First-principles data

Formula, Symmetry, Case, Theory, Result, measured
Mg3Al13O2, P-3m1, spin-orbit: if heavy, "phonons alone in r²SCAN, at 300 K", phonon-limited electrical resistivity at 300 K 7.63 μΩ cm; conduction-electron mean free path at 300 K calculated with r2SCAN plus any correction for spin-orbit interaction 13.1 nm, -
NiCrO3, P-1, -, r²SCAN+U, volume per atom 9.6 Å3/atom, -
MgRuSn4, I4/mcm, -, r²SCAN, volume per atom 21.6 Å3/atom, volume 21.21 Å³/atom (diffraction)
W4FeB4, C2/m, -, GGA-PBEsol, mass density 15.12 g cm⁻³; decomposition energy ΔEd (compound minus competing phases) 1 meV atom⁻¹; density of states at the Fermi level 0.54 per eV per atom, -
RaPtBi, P-6m2, -, r²SCAN+rVV10, G-modulus 19 GPa; Young's modulus E 50 GPa, -
MgTe9, C2, "temperature: 600, bands: hse06, carriers: holes, doping: 19", r²SCAN's bands fitted to HSE06's (with spin-orbit coupling), band gap used in the calculation (HSE06 with spin-orbit coupling) 0.83 eV, -
WBO4, I4_1/amd, -, r²SCAN, K0 281 GPa, -
Ca2PtInGaAs3, P3m1, -, r²SCAN+rVV10, formation enthalpy -0.79 eV atom⁻¹, -